Computed values

Within HSE06+D3, orthorhombic H$_5$NCl$_2$ [Imm2] (pressure: 8 GPa) (remark: without LO-TO splitting) is found to have a highest-frequency Γ mode without LO–TO splitting of 3326 1/cm.
Within DFT-r2SCAN, HfV2In4 [I4/mmm] (remark: without LO-TO splitting) is found to have a highest-frequency Γ mode without LO–TO splitting of 263 1/cm.
rhombohedral Ga$_4$C$_3$ [R$\bar{3}$m] was studied in DFT-r2SCAN (remark: without LO-TO splitting), where its highest-frequency Γ mode without LO–TO splitting equals 684 1/cm.
RhMn [R-3m] was studied in PET-OMat-S (machine-learned potential) (remark: not the ground state; without LO-TO splitting), where its highest-frequency Γ mode without LO–TO splitting equals 202 1/cm.
Within WC, tetragonal Ba$_3$La [P4/mmm] (remark: without LO-TO splitting) is found to have a highest-frequency Γ mode without LO–TO splitting of 82 1/cm.
D019 MoIr$_3$ was studied in HISS (remark: without LO-TO splitting), where its highest-frequency Γ mode without LO–TO splitting equals 220 1/cm.
Within PET-MAD-S 1.6 (machine-learned potential), monoclinic HfMo$_2$O$_8$ [C2/c] (+2% equibiaxial strain in (001), other strain components zero) (remark: without LO-TO splitting) is found to have a highest-frequency Γ mode without LO–TO splitting of 974 1/cm.
Within rev-vdW-DF2, CO2 [Pa-3] (remark: without LO-TO splitting) is found to have a highest-frequency Γ mode without LO–TO splitting of 2298 1/cm. Experiment gives CO2 (alpha-CO2 (cubic), Pa-3) a highest zone-centre phonon of 2344 cm⁻¹ (film, 65 K, infrared transmission spectroscopy).
Within DFT-r2SCAN, tetragonal Fr$_2$MnI$_2$Cl$_4$ [I4/mmm] (+1% equibiaxial strain in (001), other strain components zero) (remark: without LO-TO splitting) is found to have a highest-frequency Γ mode without LO–TO splitting of 340 1/cm.
Bi2O2Se [I4/mmm] (+1% biaxial strain in the (100) plane) was studied in DFT (LDA) (remark: without LO-TO splitting), where its highest-frequency Γ mode without LO–TO splitting equals 442 1/cm.
BaScGaTe4 [P-42m] (on the lattice of BaAlGaTe4) was studied in DFT-PBEsol (remark: without LO-TO splitting), where its highest-frequency Γ mode without LO–TO splitting equals 266 1/cm.
tetragonal Al$_3$P$_2$As [P$\bar{4}$m2] (pressure: 2 GPa) was studied in DFT-r2SCAN (remark: without LO-TO splitting), where its highest-frequency Γ mode without LO–TO splitting equals 485 1/cm.
orthorhombic Cs$_2$CdS$_2$ [Ibam] was studied in MACE-MPA-0 (machine-learned potential) (remark: without LO-TO splitting), where its highest-frequency Γ mode without LO–TO splitting equals 247 1/cm.
SnCGeSi5 [Pmm2] was studied in DFT-r2SCAN (remark: without LO-TO splitting), where its highest-frequency Γ mode without LO–TO splitting equals 670 1/cm.
Within DFT-r2SCAN, trigonal K$_3$Ta$_2$BiO$_9$ [P$\bar{3}$m1] (+2.25% equibiaxial strain in (0001), other strain components zero) (remark: without LO-TO splitting) is found to have a highest-frequency Γ mode without LO–TO splitting of 820 1/cm.
TiIrCo4 [F-43m] was studied in MACE-MPA-0 (machine-learned potential) (remark: without LO-TO splitting), where its highest-frequency Γ mode without LO–TO splitting equals 286 1/cm.
zinc-blende BP [F-43m] (+2% uniaxial strain along [110]) was studied in DFT-PBEsol (remark: without LO-TO splitting), where its highest-frequency Γ mode without LO–TO splitting equals 808 1/cm. In experiments on unstrained BP (zinc blende, F-43m), the highest zone-centre phonon is 794 cm⁻¹ (300 K, Raman scattering).
Within DFT-r2SCAN, PtAu3 [Pm-3m] (on the lattice of PtPd3) (remark: without LO-TO splitting) is found to have a highest-frequency Γ mode without LO–TO splitting of 211 1/cm.
Within DFT-HSE06, PbZnSe2 [Cm] (remark: without LO-TO splitting) is found to have a highest-frequency Γ mode without LO–TO splitting of 218 1/cm.
Within DFT-PBEsol, trigonal ordered MgSe$_{0.5}$Te$_{0.5}$ [P3m1] ([0001], [1$\bar{1}$00] shear strain component = +2.25%) (remark: without LO-TO splitting) is found to have a highest-frequency Γ mode without LO–TO splitting of 292 1/cm.
alpha-Mg$_2$C$_3$ (-2.4% (001) biaxial strain) was studied in DFT (LDA) (remark: without LO-TO splitting), where its highest-frequency Γ mode without LO–TO splitting equals 1806 1/cm.
orthorhombic Hf$_3$Rh$_6$Zn$_2$Ga [Immm] (pressure: 15 GPa) was studied in PET-OMAD-S (machine-learned potential) (remark: without LO-TO splitting), where its highest-frequency Γ mode without LO–TO splitting equals 236 1/cm.
orthorhombic FeB [Cmcm] (-1.2% (001) biaxial strain) was studied in DFT-PBEsol (remark: without LO-TO splitting), where its highest-frequency Γ mode without LO–TO splitting equals 723 1/cm.
orthorhombic Cs$_2$KRbAu$_4$Se$_4$ [Imm2] ([100] axis strained uniaxially by -1%) was studied in DFT-PBEsol (remark: without LO-TO splitting), where its highest-frequency Γ mode without LO–TO splitting equals 235 1/cm.